Calculated properties

Formula & Space group & Case & observed & Method & Remark & Maximum zone-center phonon frequency (no LO-TO splitting) [cm⁻¹] \\
\hline
LaCu2 & P6/mmm & at 1 GPa & - & PET-OMat-S (machine-learned potential) & without LO-TO splitting & 181 \\
PbGe2SiO8 & Cmmm & on the lattice of SnGe2SiO8 & - & GGA-PBEsol & without LO-TO splitting & 864 \\
Ti$_{2}$CN & P4/mmm & -1.6% uniaxial strain along [100] & - & GGA-PBEsol & without LO-TO splitting & 617 \\
rocksalt LiH & - & +1.5% uniaxial strain along [110] & unstrained LiH (Fm-3m): highest zone-centre phonon = 592.4 cm⁻¹ & DFT-LDA & without LO-TO splitting & 686 \\
InAlN$_{2}$ & Pmn2$_{1}$ & - & - & SevenNet-l3i5 (machine-learned potential) & without LO-TO splitting & 692 \\
Pb3SSeTe & P3m1 & - & - & DFT-LDA & without LO-TO splitting & 201 \\
ZrTiSe4 & - & sheet & - & r2SCAN meta-GGA & without LO-TO splitting & 286 \\
CdCu$_{3}$S$_{4}$ & P3m1 & - & - & PET-OMat-S (machine-learned potential) & without LO-TO splitting & 309 \\